Calculated properties

* SnGe3Se2Te2 (Pm), -1.5% biaxial strain in the (001) plane, other dimensions held: LDA (remark: doubtful: the gap is so narrow that the bands may be crossed or inverted) calculated smallest valence-to-conduction band gap at the same k-point 0.410 eV
* rhombohedral In1 N2 Sc1 (R-3m), uniaxial strain ∥ [0001]: +3%, transverse dimensions constant: PBE calculated smallest valence-to-conduction band gap at the same k-point 1.938 eV
* orthorhombic As1 Ca1 Cd1 I1 (Pmm2), at 1 GPa: HSE06@PBE calculated smallest valence-to-conduction band gap at the same k-point 2.072 eV
* trigonal La1 Lu1 S3 (P3m1): GW (G0W0@PBE) (remark: doubtful) calculated smallest valence-to-conduction band gap at the same k-point 3.150 eV
* trigonal Br3 I1 Mg2 (P3m1), at 2 GPa: PBE+D3(BJ) calculated smallest valence-to-conduction band gap at the same k-point 3.099 eV
* trigonal S7 Te1 W4 (P3m1): GFN1-xTB (tight binding) calculated smallest valence-to-conduction band gap at the same k-point 1.163 eV
* monoclinic O5 Ti1 W1 (Cc), (100) plane strained biaxially by +2.4%: LDA calculated smallest valence-to-conduction band gap at the same k-point 2.336 eV
* Hf1 S4 Zr1, sheet, under an in-plane biaxial strain of +3%: MS2 calculated smallest valence-to-conduction band gap at the same k-point 1.881 eV
* rhombohedral Hf1 O4 Si1 (R-3m): HSE06 calculated smallest valence-to-conduction band gap at the same k-point 5.326 eV
* monoclinic Ge2 S1 Se3 Sn2 (Pm), (001) plane strained biaxially by +1.5%: HSE06@PBE calculated smallest valence-to-conduction band gap at the same k-point 1.683 eV
* monoclinic Al1 O3 Sc1 (Cm), constrained to the InAlO3 lattice: PBEsol calculated smallest valence-to-conduction band gap at the same k-point 4.187 eV
* InGaN2 (P3m1): PBEsol calculated smallest valence-to-conduction band gap at the same k-point 0.303 eV [measured: In0.5Ga0.5N (alloy, wurtzite, P63mc): band gap 1.75 eV (film, 295 K, optical absorption)]
* orthorhombic As1 Nb1 O4 (Pmn21), uniaxial strain ∥ [001]: -1.2%: PBE+D3(BJ) calculated smallest valence-to-conduction band gap at the same k-point 2.621 eV
* monoclinic Hf1 N2 O1 Si1 (Cm): LDA calculated smallest valence-to-conduction band gap at the same k-point 2.974 eV
* cubic Ag1 Cl6 In1 K2 (Fm-3m): HSE06 calculated smallest valence-to-conduction band gap at the same k-point 2.313 eV
* TiO2 (anatase): HSE06 calculated smallest valence-to-conduction band gap at the same k-point 3.916 eV [measured: smallest direct gap 3.5 eV (anatase)]
* orthorhombic Ge1 O6 Si2 (C222), (100) plane strained biaxially by -1%: PBEsol calculated smallest valence-to-conduction band gap at the same k-point 4.552 eV
* HgZn4S3Se2 (Cm), +1% biaxial strain in the (0001) plane: HSE06@PBE calculated smallest valence-to-conduction band gap at the same k-point 1.151 eV
* InAlO3 (P63/mmc), at 4.5 GPa: PBE calculated smallest valence-to-conduction band gap at the same k-point 2.866 eV
* rock-salt KI: GW (G0W0@PBE) calculated smallest valence-to-conduction band gap at the same k-point 6.007 eV [measured: band gap 6.2 eV (rocksalt)]
* orthorhombic Fe1 Na2 O3 (Cmc21), +1% biaxial (001) strain at constant perpendicular cell length: PBE0 (remark: doubtful: the step to a band edge, which was taken from another method's bands, may not hold here) calculated smallest valence-to-conduction band gap at the same k-point 2.964 eV
* tetragonal Al1 N2 Sc1 (P4/mmm), uniaxial strain ∥ [100]: +1%: GW (G0W0@PBE) calculated smallest valence-to-conduction band gap at the same k-point 1.726 eV
* Ga4AsP3 (P-43m): HSE06@PBE calculated smallest valence-to-conduction band gap at the same k-point 1.919 eV
* trigonal Ag2 Ba1 S2 (P-3m1), (10-10) plane strained biaxially by -1.5%: HSE06@PBE calculated smallest valence-to-conduction band gap at the same k-point 1.994 eV
* 4H-SiC (P63mc), +2% biaxial strain in the (0001) plane: PBE calculated smallest valence-to-conduction band gap at the same k-point 3.296 eV [measured: unstrained SiC (cubic, F-43m): smallest direct gap 6.0 eV (300 K)]
* high quartz (SiO2): B3LYP calculated smallest valence-to-conduction band gap at the same k-point 7.760 eV [measured: SiO2 (P42/mnm): optical gap 8.75 eV (single crystal, 290 K, optical absorption threshold)]
* Pb6HgZnTe8 (P2/m): PBE calculated smallest valence-to-conduction band gap at the same k-point 0.536 eV
* cubic Ge3 Si5 (P-43m), at 1 GPa: GW (G0W0@PBE) calculated smallest valence-to-conduction band gap at the same k-point 0.891 eV
* tetragonal Cd1 P2 (I4122), constrained to the CdAs2 lattice: PBE calculated smallest valence-to-conduction band gap at the same k-point 1.100 eV [measured: unstrained Cd1 P2 (P43212): band gap 2.02 eV (single crystal, 293 K)]
* trigonal Al3 Ga5 S2 Se6 (P3m1), (0001) plane strained biaxially by +2%: r2SCAN+D3(BJ) calculated smallest valence-to-conduction band gap at the same k-point 1.019 eV
* cubic O3 Pb1 Zr1 (Pm-3m), constrained to the PbTiO3 lattice: PBE calculated smallest valence-to-conduction band gap at the same k-point 2.395 eV
* orthorhombic K1 La1 O6 Ti2 (Amm2), uniaxial strain ∥ [001]: +2%: mBJ calculated smallest valence-to-conduction band gap at the same k-point 3.490 eV